Calculated properties

Task: estimate the r²SCAN result for rhombohedral Fe₆CoGe (space group R3̄m).
Answer: volume 11.8 Å³ per atom

Q: What does r2SCAN+rVV10 give for rhombohedral KYTe₂ (0001) (space group R3̄m)?
A: The surface energy is 0.52 J/m².

Task: estimate the r2SCAN+U result for triclinic Li₂Mn₃Si₂O₈ (space group P1).
Answer: shear modulus 29 GPa and Young's modulus 77 GPa

Task: estimate the HSE result for tetragonal MgZnSi₂P₄ (space group I4̄).
Answer: theoretical band gap 2.01 eV

Q: What does r²SCAN give for monoclinic Mg₂NbN₃ (space group P2₁/c)?
A: The bulk modulus is 167 GPa.

Task: estimate the r2SCAN+rVV10 result for cubic HfOS (110) (space group P2₁3).
Answer: surface energy 1.24 J/m²

Q: What does r²SCAN give for rutile OsO₂?
A: The theoretical band gap is 0.00 eV.

Task: estimate the r²SCAN result for Sr2Ir3O8 (space group R-3m).
Answer: volume 14.1 Å³ per atom

Task: estimate the G0W0@r2SCAN result for LT-TiPtGe (start: r²SCAN).
Answer: least direct gap by G0W0 from r2SCAN 2.06 eV and excess of the least direct gap over the band gap by G0W0 from r2SCAN 0.86 eV

Q: What does r2SCAN+rVV10 give for monoclinic CrBrCl₂ (space group C2/m) (remark: the magnetic order is undecided)?
A: The largest atomic moment is 2.72 μB, the magnetisation is 0.37 T and the lead of parallel spins over the best other order is 0.0 meV per magnetic atom.

Q: What does r²SCAN give for orthorhombic CrZrN₂ (space group Pnma)?
A: The density is 6.81 g/cm³, the energy above competing phases is 24 meV/atom, the cohesive energy is 6.07 eV/atom and the states at Fermi level is 0.05 per eV per atom.

Q: What does r²SCAN give for the (010) surface of CaSc4O6 (space group C2/m)?
A: The work function is 2.82 eV.

Q: What does r²SCAN give for orthorhombic Mg₃(BO₃)₂ (space group Pnnm)?
A: The shear modulus is 86 GPa and the Young's modulus is 213 GPa.

Task: estimate the PBEsol+DMFT at 600 K, paramagnetic result for Cs2RuO4 (space group Pnma).
Answer: largest instantaneous local moment along one axis by DMFT 1.95 μB, paramagnet's largest lasting local moment along one axis by DMFT 1.27 μB and gap of the paramagnet by DMFT 0.0 eV

Q: What does HSE give for chalcopyrite NaPN₂ (space group I4̄2d)?
A: The theoretical band gap is 6.17 eV.

Task: estimate the r²SCAN result for cubic Co₃CuN (111) (space group Pm3̄m).
Answer: work function 5.29 eV

Q: What does HSE give for ZnFeCrO₄ spinel (space group Imma)?
A: The largest atomic moment is 4.04 μB, the magnetisation is 0.32 T and the lead of parallel spins over the best other order is -34 meV per magnetic atom.

Task: estimate the r²SCAN result for rhombohedral Y₃Ir₇B₂ (space group R3̄m).
Answer: density 14.41 g/cm³, energy above competing phases 32 meV/atom, cohesive energy 7.02 eV/atom and states at Fermi level 0.85 per eV per atom

Q: What does r²SCAN give for Mn7AuN2 (space group P4/mmm)?
A: The net moment is 1.69 μB per atom.

Q: What does r²SCAN give for monoclinic LiHP₂O₆ (space group C2/c)?
A: The net moment is 0.00 μB per atom.

Q: What does AFQMC on cohesion (with the RPA's size correction) give for In3AlP4 (space group I-42m)?
A: The cohesive energy by AFQMC is 3.624 eV per atom and the share of the cohesive energy that comes from correlation is 45 %.

Q: What does r2SCAN+rVV10 give for rhombohedral CaLa₂GeO₆ (space group R3̄)?
A: The volume is 13.0 Å³ per atom.

Q: What does GGA-PBEsol give for tetragonal Nb₄O₅ (space group P4₂/nmc)?
A: The density is 7.15 g/cm³, the energy above competing phases is 35 meV/atom and the states at Fermi level is 0.30 per eV per atom.

Task: estimate the r2SCAN+U result for wolframite-type MnMoO₄ (010).
Answer: surface energy 0.48 J/m²

Q: What does HSE give for hexagonal BaGa(BO₃)F₂ (space group P6₃/m)?
A: The theoretical least direct gap is 7.59 eV.

Experimentally, ZrFe2 (Fd-3m) has an ordered moment of 2.11 μB (for Fe, leaving out a diffuse negative magnetisation, at 4.2 K, by polarised neutron diffraction, on a single crystal) and a saturation moment per atom of 1.07 μB (C15, 4.2 K).
Q: What does r²SCAN give for MgCu2-type ZrFe₂?
A: The largest atomic moment is 2.51 μB, the magnetisation is 0.93 T, the size of the spin polarisation at Fermi level is 11 % and the lead of parallel spins over the best other order is 150.8 meV per magnetic atom.

Q: What does r²SCAN give for tetragonal YMn₂Ge₂ (104) (space group I4/mmm)?
A: The surface energy is 1.18 J/m².

Q: What does r²SCAN give for orthorhombic NaIO₃ (space group Pnma)?
A: The shear modulus is 21 GPa and the Young's modulus is 52 GPa.

Task: estimate the G0W0@r2SCAN result for triclinic Ag₂CdSiTe₃Se (space group P1).
Answer: least direct gap by G0W0 from r2SCAN 1.64 eV and excess of the least direct gap over the band gap by G0W0 from r2SCAN 0.00 eV

Task: estimate the the relaxation of a second structure type (r2SCAN) result for CeNiSb (space group F-43m).
Answer: theoretical functional's gap in the ZrBeSi-type form 0.00 eV

Task: estimate the r²SCAN result for cubic SrCa₃O₄ (100) (space group Pm3̄m).
Answer: surface energy 0.68 J/m²

When HgGa2S4 (I-4) is measured, the bulk modulus is 48.1 GPa (defect chalcopyrite, powder, high-pressure experiment).
Q: What does r²SCAN give for defect chalcopyrite HgGa₂S₄ (space group I4̄)?
A: The bulk modulus is 44 GPa.